How well do first-principles methods describe Gd2B5 (P21/c)?

### Density
| source | value | notes |
|---|---|---|
| r2SCAN | 6.84 g/cm³ | calculated |
| experiment | 6.74 g/cm³ | monoclinic, theoretical density |

### Volume
| source | value | notes |
|---|---|---|
| r2SCAN | 12.79 Å³/atom | calculated |
| experiment | 12.79 Å³/atom | diffraction |